{"formula": "TiO2(B)", "sg": "C2/m", "case": "-3% biaxial strain in the (001) plane, other dimensions held", "xc": "PBEsol", "energy relative to the unstrained cell [meV/atom]": 34.27, "mean in-plane stress, positive in tension [GPa]": -15.90}
{"formula": "In3Ga4AlAs8", "sg": "Pm", "case": "-2% biaxial strain in the (001) plane", "xc": "PET-OMat-S (machine-learned potential)", "energy relative to the unstrained cell [meV/atom]": 7.504, "mean in-plane stress, positive in tension [GPa]": -2.328}
{"formula": "FeNiSi2", "sg": "No. 4", "case": "(001) in-plane biaxial strain of -4.5%", "xc": "PBE", "energy relative to the unstrained cell [meV/atom]": 59.24, "mean in-plane stress, positive in tension [GPa]": -19.78}
{"formula": "manganese metagermanate ilmenite", "case": "-3.6% uniaxial deformation along [0001]", "xc": "PBEsol", "remark": "doubtful: differences from other cells or methods may come from unequal k-meshes, smearings or other settings", "largest spin moment on one atom [μB]": 3.937, "experiment": "MnGeO3 (R-3): ordered moment 4.6 μB (for Mn, at 4.2 K, by neutron diffraction, on a powder)"}
{"formula": "AuBiTe4", "sg": "No. 10", "xc": "PBEsol", "energy of formation [eV/atom]": -0.09}
{"formula": "NbTi3O8", "sg": "No. 12", "case": "+1.2% uniaxial deformation along [100]", "xc": "MACE-MPA-0 (machine-learned potential)", "energy relative to the unstrained cell [meV/atom]": 0.603, "uniaxial stress, positive in tension [GPa]": 1.468}
{"formula": "ordered Ba2MgInSi1.5Ge0.5", "sg": "No. 42", "case": "+1% uniaxial deformation along [001]", "xc": "PBEsol", "lattice constant a [Å]": 9.117, "lattice constant b [Å]": 9.860, "lattice constant c [Å]": 15.98, "density [g/cm³]": 4.551, "mean distance to the nearest neighbour [Å]": 2.947, "shortest distance from Ba to its first shell of neighbours [Å]": 3.581}
{"formula": "CuAl", "sg": "No. 187", "case": "-2.25% axial strain along [0001] at fixed cross-section", "xc": "LDA", "remark": "without LO-TO splitting", "top optical phonon [cm-1]": 345}
{"formula": "Cd3In2SnO8", "sg": "No. 8", "case": "(010) in-plane biaxial strain of -0.8%", "xc": "PBEsol", "longest distance from Cd to its first shell of neighbours [Å]": 2.246, "strain normal to the (010) plane [%]": 1.016}
{"formula": "BaPbZr2O6", "sg": "No. 8", "case": "(100) biaxial strain, ε∥ = -2.25%, ε⊥ = 0", "xc": "HSE06@PBE", "calculated smallest direct gap [eV]": 5.221}
{"formula": "Zr3CN2", "sg": "No. 164", "case": "+1.5% uniaxial deformation along [1-100]", "xc": "MACE-MPA-0 (machine-learned potential)", "energy relative to the unstrained cell [meV/atom]": 3.355, "uniaxial stress, positive in tension [GPa]": 5.697}
{"formula": "V3O5F", "sg": "No. 7", "xc": "PBE+U", "energy of formation [eV/atom]": -2.61}